* monoclinic Co8CN3 (C2/m): PET-OMat-S (machine-learned potential) atomic volume 9.1 Å3/atom
* monoclinic Ge2Si (C2): PBEsol atomic volume 19.5 Å3/atom
* CsCl-type TmAu (Pm-3m): PBEsol atomic volume 22.1 Å3/atom [experiment: volume 21.73 Å³/atom (diffraction)]
* tetragonal WRu5Al4 (P4/mmm): PBEsol atomic volume 13.5 Å3/atom
* hexagonal ScAgGe (P-62m): SevenNet-l3i5 (machine-learned potential) atomic volume 18.9 Å3/atom
* monoclinic NiPt (C2/m): PBEsol atomic volume 12.9 Å3/atom
* MgAgAs-type LuPtSb: PBEsol atomic volume 22.4 Å3/atom
* monoclinic Hg3Mg6Se4S2Te3 (Cm): HSE06 atomic volume 28.5 Å3/atom
* monoclinic BaLa5Sb6 (C2/m): PBEsol atomic volume 34.8 Å3/atom
* orthorhombic Cs2As3 (Fmmm): PBEsol atomic volume 38.8 Å3/atom
* A15 Nb3Pb: HSE06 atomic volume 18.9 Å3/atom [experiment: volume 18.96 Å³/atom (diffraction)]
* tetragonal Fe6IrPtAl8 (I4/mmm): PBEsol atomic volume 12.1 Å3/atom
* orthorhombic CuAgSn8 (C222): HSE06 atomic volume 24.9 Å3/atom
* monoclinic Ba2ZnNAs (P2_1/m): PBEsol+D3(BJ) atomic volume 24.4 Å3/atom
* Sc3Ru2Ir (P-3m1): PBEsol atomic volume 15.9 Å3/atom
* monoclinic MnBiS2 (C2/m): PET-OMat-S (machine-learned potential) atomic volume 20.9 Å3/atom
* PdAuCu3 (C2/c): EAM (force field) atomic volume 13.6 Å3/atom
* monoclinic Sc4AsTeSe3 (Cm): PET-OMAD-S (machine-learned potential) atomic volume 22.6 Å3/atom
* YCuZn (P-62m): r²SCAN atomic volume 18.5 Å3/atom
* tetragonal Y5AuCu4 (P4/mmm): PBEsol atomic volume 20.6 Å3/atom
* cubic IrGe2 (Fm-3m): PBEsol atomic volume 17.2 Å3/atom
* monoclinic CuPS3 (C2/m): MACE-MPA-0 (machine-learned potential) atomic volume 22.3 Å3/atom
* orthorhombic Ta4Pd (Fmmm): EAM (force field) (remark: doubtful: it relaxed to a cell whose proportions differ from the given one's by over 8%) atomic volume 17.7 Å3/atom
* orthorhombic Sr2GeS4 (Fddd): PET-OMat-S (machine-learned potential) atomic volume 28.5 Å3/atom